crystal	space group	case	functional	remark	result	measured
GaIn2AlN4	No. 65	-	HSE12s	-	calculated minimum direct band gap 2.005 eV	-
Cd2SSe	R3m	+3% biaxial strain in the (0001) plane, other dimensions held	HSE06 hybrid DFT	-	calculated minimum direct band gap 1.549 eV	-
ScLiTe2	No. 160	-	DFT-LDA	-	calculated minimum direct band gap 1.044 eV	-
WSeCl4	No. 2	-	DD-r²SCANH	-	calculated minimum direct band gap 3.077 eV	-
cubic Si3N4	-	(111) plane strained biaxially by +2%	HSE06 hybrid DFT	-	calculated minimum direct band gap 4.267 eV; ΔE vs. the undeformed cell 17.21 meV atom⁻¹; mean in-plane normal stress in the tension-positive convention 16.19 GPa	unstrained Si3N4 (γ, spinel, Fd-3m): band gap = 5.05 eV
Sn2Si3Ge3	Pm	-	ωB97X	doubtful	calculated minimum direct band gap 5.029 eV	-
AgAlO2	P63/mmc	+2.25% shear strain between [11-20] and [0001]	HSE06 hybrid DFT	-	calculated minimum direct band gap 4.144 eV	-
CdHg4SSe4	No. 119	-	HSE06 hybrid DFT	-	calculated minimum direct band gap 0.199 eV	-
Na3GaP2O8	No. 12	-	M08-SO	-	calculated minimum direct band gap 9.561 eV	-
Mg2SnSiN4	No. 121	-4.5% axial strain in the [100] direction	HSE06 hybrid DFT	-	calculated minimum direct band gap 3.223 eV	-
AlB4N5	R3m	-1% biaxial strain in the (0001) plane	GFN1-xTB (tight binding)	-	calculated minimum direct band gap 0.844 eV	-
Cd3Hg2S4Te	No. 44	-	HSE06 hybrid DFT	-	calculated minimum direct band gap 0.711 eV	-
LaAs2O4Br	No. 123	-	CAM-B3LYP	-	calculated minimum direct band gap 3.884 eV	-
GaBr2I	P-1	at 4 GPa	DFT-LDA	-	calculated minimum direct band gap 2.140 eV	-
BiCuSeO	P4/nmm	at 3 GPa	TASK	-	calculated minimum direct band gap 1.338 eV	-
Sr2ZnAsBi	No. 11	using the Sr2ZnPBi cell parameters	M06-SX	-	calculated minimum direct band gap 0.739 eV	-
YGa4BN6	No. 156	-	DD-PBE0	-	calculated minimum direct band gap 2.898 eV	-
AgHg2InSe4	No. 121	(001) plane strained biaxially by -2%	HISS	-	calculated minimum direct band gap 0.777 eV; ΔE vs. the undeformed cell 3.839 meV atom⁻¹; mean in-plane normal stress in the tension-positive convention -1.128 GPa	-
ZnCd3STe3	No. 160	-	r2SCAN meta-GGA	-	calculated minimum direct band gap 0.726 eV	-
AuAgF6	No. 148	-	WC	doubtful: it relaxed to a cell whose proportions differ from the given one's by over 8%	calculated minimum direct band gap 0.498 eV	-
MgZnO2	No. 21	-	HSE06 hybrid DFT	-	calculated minimum direct band gap 3.735 eV	MgZnO2 (alloy, P63mc): band gap = 4.5 eV (film)
Ca4PbO5	I4/m	-	HSE06 hybrid DFT	doubtful: the cell's symmetry or starting geometry may have kept it from a lower structure	calculated minimum direct band gap 3.498 eV	-
α-CF4	No. 15	-	HSE06+D3	-	calculated minimum direct band gap 11.86 eV	-
Li4CuPBrCl	No. 44	-	r2SCAN meta-GGA	-	calculated minimum direct band gap 1.277 eV	-
Y2CS	No. 160	(11-20) plane strained biaxially by -2.25%	PBEsol0	-	calculated minimum direct band gap 1.605 eV	-
MgLa2SiO6	No. 87	-	MS-PBEl	-	calculated minimum direct band gap 4.044 eV	-
chalcopyrite CuGaS2	-	-	optB88-vdW	-	calculated minimum direct band gap 0.843 eV	band gap = 2.43 eV (chalcopyrite, 300 K)
Ruddlesden-Popper Ba2ZrO4	I4/mmm	-	Hartree-Fock	-	calculated minimum direct band gap 12.85 eV	-
Zn2GeSiN4	I-4	-	GAM	-	calculated minimum direct band gap 2.663 eV	-
Rb2MgH4	No. 139	-	WC	-	calculated minimum direct band gap 3.547 eV	-
fluorite CdF2	Fm-3m	-	evGW@r²SCAN	-	calculated minimum direct band gap 7.713 eV	smallest direct gap = 8.4 eV
InSiP	R3m	-	HSE06 hybrid DFT	-	calculated minimum direct band gap 1.536 eV	-